[DFT-LDA] Mg3As2 in Pn-3m, +2.4% biaxial strain in the (001) plane, other dimensions held: E_strain = 10.20 meV per atom, average in-plane normal stress (+ tensile, − compressive) = 2.868 GPa
[DFT (PBE)] Zn4GeSiO8 in I-4, +1% uniaxial strain along [110]: electron effective mass m* = 0.29 mₑ
[r2SCAN meta-GGA] Al5GaN6 in P31m (remark: doubtful: it includes the strain energy of another functional's geometry): formation energy from the elements = -1.5 eV atom⁻¹
[r2SCAN+SOC] YF3 in Pm-3m: incompressibility = 78 GPa
[PBE0@PBE] ordered Ga0.5Al0.5Sb in Cm: calculated electronic band gap = 1.5 eV
[r2SCAN+D3(BJ)] AuMg3 in P63/mmc, +0.8% biaxial strain in the (0001) plane: DOS within ~0.2 eV of EF = 0.294 states/eV per atom
[r2SCAN meta-GGA] GaInLi2O4 in C2/m: formation energy from the elements = -2.0 eV atom⁻¹
[DFT-LDA] Al3In2CuO8 in Cm: DOS within ~0.4 eV of EF = 0.101 states/eV per atom
[TPSS] HfP2S6 in Fdd2, +0.5% biaxial strain in the (001) plane (remark: doubtful): electron effective mass m* = 1.79 mₑ
[DFT (PBE)] β′-AgZn in Pm-3m: C44 = 54.32 GPa, ν (Hill average) = 0.393 [experimental value: C44 = 54.8 GPa (ultrasonic pulse-echo data of Matsuo 1980)]
[PET-MAD-S 1.6 (machine-learned potential)] β-AuCd: polycrystalline shear modulus in the Voigt-Reuss-Hill approximation = 13.34 GPa, E_VRH = 38.31 GPa, C11 = 103.1 GPa, C12 = 98.96 GPa, C44 = 35.22 GPa, ν (Hill average) = 0.436 [experimental value: C11 = 90.3 GPa (bcc, single crystal, ordered), C12 = 82.9 GPa (bcc, ordered, single crystal), C44 = 43.9 GPa (bcc, single crystal, ordered)]
[PET-MAD-S 1.6 (machine-learned potential)] D022 Al3Nb in I4/mmm: atomic volume = 16 Å³ per atom
[r2SCAN meta-GGA] VAgRb2O4 in Cmc21: net magnetic moment μ = 0.0 μB/atom
[DFT (PBEsol)] Cd2MgSe3 in P21 (remark: doubtful: it relaxed to a cell whose proportions differ from the given one's by over 8%): directionally averaged hole effective mass (harmonic mean) = 0.316 mₑ
[r2SCAN meta-GGA] In2Al5PAs6 in Cm: formation energy from the elements = -0.6 eV atom⁻¹
[PBE+D3(BJ)] Se in C2/m: mass per unit volume = 5.943 g/cm3, average nearest-neighbor distance = 2.666 Å, lattice parameter a = 6.744 Å, b-axis length = 3.796 Å, unit cell dimension c = 5.174 Å, β angle of the conventional unit cell = 91.27 deg [experimental value: Se (phase not stated): density = 4.79 g/cm³ (one of several solid forms)]
[DFT (PBEsol)] Ba2BiTaO6 in C2/m: calculated electronic band gap = 2.4 eV [experimental value: Ba2BiTaO6 (R-3): band gap = 3.2 eV (film, 40 nm, optical absorption)]
[r2SCAN meta-GGA] SnGeTi2O8 in P3, at 3 GPa: atomic volume = 19 Å³ per atom
[WC] δ-HfN, -2.4% biaxial strain in the (001) plane: DOS within ~0.2 eV of EF = 0.287 states/eV per atom, Fermi-surface average of vF = 11.24 10⁵ m/s
[vdW-DF-cx] ordered Sn0.5Ge0.5O in P4/nmm (remark: doubtful: it includes the strain energy of another functional's geometry): formation energy from the elements = -1.3 eV atom⁻¹
[DFT (PBE)] HfBeSi in P63/mmc (remark: without LO-TO splitting): highest Γ-point phonon frequency = 675 cm-1
[rSCAN] Zr2SrBaO6 in P4/mmm, at 4.5 GPa: atomic volume = 14 Å³ per atom
[PET-OMat-S (machine-learned potential)] Ag3Cu3Ni2 in P-6m2: C44 = 20.45 GPa
[SevenNet-l3i5 (machine-learned potential)] AlGaIn2O6 in Cm (remark: without LO-TO splitting): highest Γ-point phonon frequency = 685 cm-1